First-principles data

Calculations on Th2Ir2Pb (P4/mbm) with r2SCAN meta-GGA yield an energy of formation of -0.88 eV/atom.

Calculations on the H interstitial in Ru<sub>4</sub>AlSi<sub>3</sub> (P4/mmm) with r2SCAN meta-GGA yield a binding energy of one added H atom of -0.90 eV, a volume that one added H atom takes up of 3.1 Å³ and a change of the cell's net moment with one H atom added of 0.00 μB.

With r2SCAN+rVV10, we obtain for L12 Pt<sub>3</sub>Pb (Pm-3m) a volume of 16.9 Å³/atom. Experimentally, Pt3Pb (Pm-3m) has a volume of 16.71 Å³/atom (diffraction).

Calculations on LiGdOSe (R-3m) with r2SCAN meta-GGA yield a density of 6.11 g/cm³, an energy above competing phases of 20 meV/atom and a cohesive energy of 5.34 eV/atom.